K2Te3 (Pnma): theory against experiment

Volume
- calculated, DFT-LDA: 35.08 Å³/atom
- calculated, DFT (PBE): 39.47 Å³/atom
- calculated, PBE+D3(BJ): 36.2 Å³/atom
- calculated, PET-OMat-S (machine-learned potential): 39.44 Å³/atom
- calculated, r²SCAN+rVV10: 36.8 Å³/atom
- calculated, DFT (PBEsol): 36.11 Å³/atom
- calculated, r2SCAN meta-GGA: 38.27 Å³/atom
- lab: 37.70 Å³/atom (diffraction)